Simulation summary

## Sc6Au5(101) surface (No. 71)
r²SCAN results
work function Φ: 3.48 eV

## β-cristobalite-type GeO2 (No. 122), temperature: 300, grain: 20
r²SCAN results
c-axis lattice thermal conductivity at 300 K from the Boltzmann transport equation with r2SCAN: 7.92 W m-1 K-1
measured: GeO2 (P42/mnm): thermal conductivity = 52.9 W/(m K) (film, 1100 nm, along c, 300 K, time-domain thermoreflectance)

## AuGaTe2 (I-42d)
HSE06+D3 results
calculated minimum direct energy gap: 0.46 eV
calculated E_gap with SO coupling: 0.26 eV
theoretical density: 7.58 g/cc
energy relative to the most stable decomposition products: 19 meV/atom

## ZrSiS (No. 129), spin-orbit: if heavy
r²SCAN results
electrical resistivity due to phonon scattering at 300 K in the direction of highest conductivity (r²SCAN plus any spin-orbit coupling correction): 13.76 μΩ·cm
resistivity anisotropy ρ_max/ρ_min (r2SCAN, with any spin-orbit correction): 7.41
electron-phonon resistivity at 77 K in the Ziman approximation: 1.42 μΩ·cm
r2SCAN phonon-limited temperature coefficient of resistivity α at 300 K with any correction for spin-orbit coupling: 0.418 % per K
Drude relaxation time at 300 K (r2SCAN, with any spin-orbit correction): 39.8 fs
plasma energy ħω_p calculated with r2SCAN, including any SOC shift: 2.52 eV

## Sc3Os3Ge2B (No. 189)
r²SCAN results
highest Γ-point phonon frequency without LO–TO splitting: 514 cm^-1

## CuZnTiO4 (No. 74)
r2SCAN+U results
magnetic moment per atom: 0.00 μ_B/atom

## cubic antiperovskite Ca3AuN, temperature: 300
PET-MAD, anharmonic (SCPH), at 300 K, on a structure that the potential relaxed and DFT didn't results
V(300 K) from SCPH with an ML potential: 22.51 Å3/atom
measured: volume = 22.42 Å³/atom (diffraction)

## Cr2Ti2O7 (No. 2)
r2SCAN+U results
bulk modulus B: 196 GPa

## TiMo4N3 (P21/m)
linear response in PBEsol results
electron-phonon coupling constant λ: 0.86

## K2TaAsO6 (No. 225)
r²SCAN results
ion-clamped dielectric constant (r²SCAN): 4.53

## Y2NiB10 (No. 55)
r²SCAN results
calculated energy gap: 0.00 eV

## Zn2TiNbO6 (No. 148)
r²SCAN results
theoretical density: 4.76 g/cc
energy relative to the most stable decomposition products: 66 meV/atom
cohesive energy of the solid: 5.57 eV atom⁻¹

## Y5Mg4In17Sn4N30 (No. 143), temperature: 300, grain: 50
Boltzmann equation in r2SCAN results
lattice thermal conductivity (κxx + κyy + κzz)/3 at 300 K (r2SCAN, BTE): 19.49 W m-1 K-1
lowest directional κL at 300 K (r2SCAN, phonon BTE): 15.94 W m-1 K-1
κL,max/κL,min at 300 K (r2SCAN, BTE): 1.33
average phonon linewidth-to-frequency ratio at 300 K from the Boltzmann transport equation with r2SCAN: 0.40 %
average lattice thermal conductivity at 300 K for a grain size of 50 nm (r2SCAN): 5.5 W m-1 K-1

## Ra3Bi4O12 (No. 123)
GGA-PBEsol results
formation energy: -1.59 eV atom⁻¹

## HfAs2S2 (No. 164)
r2SCAN+rVV10 results
remark: without scattering by electrons
phononic thermal conductivity κph parallel to the crystallographic a axis at 300 K from the BTE at the r2SCAN level: 31.72 W m-1 K-1
b-axis lattice thermal conductivity at 300 K from the Boltzmann transport equation with r2SCAN: 31.72 W m-1 K-1
c-axis lattice thermal conductivity at 300 K from the Boltzmann transport equation with r2SCAN: 1.39 W m-1 K-1
κL (avg., isotopically pure, 300 K, r2SCAN-BTE): 21.68 W m-1 K-1
largest principal value of the lattice thermal conductivity tensor at 300 K from r²SCAN with van der Waals interactions: 31.7 W m-1 K-1

## Sr4Pt6O19 (I23), wavelength: 633, thickness: 10
PBEsol, for the best-conducting or the mean polarisation results
remark: above a zero of ε1 at 1.11 eV that is too damped to count
ħω_p of the lowest plasmon (most conductive polarisation or polarisation average): 22.92 eV

## Tl3MoNF5 (No. 1)
r2SCAN+U results
bulk modulus B: 31 GPa

## BeZnAs2 (No. 29)
HSEsol results
magnetic moment per atom: 0.00 μ_B/atom

## Sn3TeSe2 (No. 62), temperature: 600, carriers: electrons, doping: 19
phonons at Γ and the response to a field (r2SCAN+rVV10) results
zero-frequency dielectric constant ε(0) given to AMSET: 32.0
effective polar-mode energy Epo: 20 meV

## CaPbSe2 (P4/mmm)
HSE06 with spin-orbit coupling where it matters, averaged at 300 K results
average effective mass of holes with the HSE06 hybrid functional: 0.08 m0

## Be2GaC (No. 166)
r²SCAN results
mean atomic volume: 9.7 Å3/atom

## orthorhombic Ni3Sb
r2SCAN, quasi-harmonic to first order results
r2SCAN-calculated average linear thermal expansivity at T = 300 K: 14.6 ×10⁻⁶ K⁻¹
mean αL (r²SCAN, 300–1000 K): 15.5 ×10⁻⁶ K⁻¹
Grüneisen γ (300 K, r²SCAN): 2.52
r2SCAN thermal pressure coefficient at 300 K: 8.00 MPa/K

## Pb3Sn (No. 123)
r2SCAN+rVV10 results
theoretical density: 10.40 g/cc
energy relative to the most stable decomposition products: 51 meV/atom
cohesive energy of the solid: 3.14 eV atom⁻¹
electronic DOS g(EF): 0.46 per eV per atom

## Mg3ZnSi3As6Te (No. 146)
r2SCANh results
calculated energy gap: 2.27 eV

## HfZr3O6S2 (Pcca)
HSE results
calculated minimum direct energy gap: 2.01 eV

## ZnBeSi2N4 (Pc)
HSE results
calculated minimum direct energy gap: 6.15 eV
theoretical density: 4.17 g/cc
energy relative to the most stable decomposition products: 34 meV/atom

## YThSb2 (No. 141), spin-orbit: if heavy
the Boltzmann equation for a metal (on r2SCAN's electron-phonon coupling, with PBEsol's spin-orbit correction) results
intrinsic (phonon-limited) resistivity ρe-ph at T = 300 K (r²SCAN plus SOC correction, if any): 21.11 μΩ·cm
electrical resistivity due to phonon scattering at 300 K in the direction of highest conductivity (r²SCAN plus any spin-orbit coupling correction): 21.02 μΩ·cm
resistivity anisotropy ρ_max/ρ_min (r2SCAN, with any spin-orbit correction): 1.01
electron mean free path λ at 300 K (r2SCAN, with any SOC correction): 9.5 nm
Drude transport lifetime τtr at T = 300 K: 13.7 fs
300 K resistivity of 8-nm-wide square nanowires from r2SCAN, corrected for spin-orbit interaction where applicable: 35.2 μΩ·cm

## Y2Ge2O7 (No. 12)
r²SCAN results
theoretical density: 4.66 g/cc
energy relative to the most stable decomposition products: 23 meV/atom
cohesive energy of the solid: 6.09 eV atom⁻¹

## AgCd2AlS4(110) surface (No. 121)
r²SCAN results
surface energy γ: 0.53 J m-2

## Be2SiO4 (R-3)
r²SCAN results
theoretical density: 2.96 g/cc
energy relative to the most stable decomposition products: -17 meV/atom
cohesive energy of the solid: 6.36 eV atom⁻¹
measured: density = 3 g/cm³ (phenazite, 298 K)

## ordered In0.5Ga1.5O3 (No. 148)
r²SCAN results
formation energy: -1.98 eV atom⁻¹

## LiBiS2 (R-3m)
r²SCAN results
formation energy: -0.85 eV atom⁻¹